Computed values

Ca2HfZrSbP3 (space group Pm), at 4 GPa by SCAN+rVV10 -> V/N 21 Å3/atom
orthorhombic BaIr2B2 (space group Fddd) by rMS-RPBEl -> V/N 16 Å3/atom
cubic CuPF6 (space group Fm-3m) by DFT (LDA) -> V/N 13 Å3/atom
hexagonal Ba2Ag2SnAs (space group P-6m2) by DFT-PBEsol -> V/N 29 Å3/atom
TeS2 (space group R-3m), +3.6% uniaxial strain along [11-20] by PET-OMat-S+D3(BJ) (machine-learned potential) -> V/N 25 Å3/atom
Cu2SnCl6 (space group R3) by r2SCAN+D3(BJ) -> V/N 23 Å3/atom
scheelite-type CaMoO4 (space group I41/a), +1% biaxial strain in the (110) plane by DFT-r2SCAN -> V/N 13 Å3/atom [lab value: unstrained CaMoO4 (I41/a): volume 12.99 Å³/atom (298 K, diffraction)]
cubic GaAl3N4 (space group P-43m), +0.75% isotropic strain within the (001) plane by PET-MAD-S 1.6 (machine-learned potential) -> V/N 11 Å3/atom
tetragonal CaLa2SnN (space group P4/mmm) by DFT-r2SCAN -> V/N 26 Å3/atom
orthorhombic MoPd3 (space group Pmmn) by EAM (force field) -> V/N 16 Å3/atom
Cr3Si-type Mo3Sn by CHGNet 0.3.0 (machine-learned potential) -> V/N 17 Å3/atom
NaCl-type SnSe by DFT-HSE06 (remark: doubtful: the cell's symmetry or starting geometry may have kept it from a lower structure) -> V/N 27 Å3/atom [lab value: volume 27.27 Å³/atom (diffraction)]
monoclinic BaRuCdH6 (space group Cm) by DFT-PBEsol -> V/N 12 Å3/atom
orthorhombic Pb2Sn2Se2STe (space group Pmmm) by optB86b-vdW -> V/N 29 Å3/atom
monoclinic Si4Ge3Sn (space group Pm) by optB88-vdW -> V/N 23 Å3/atom
tetragonal RbCsMgCl4 (space group I4mm) by rSCAN -> V/N 30 Å3/atom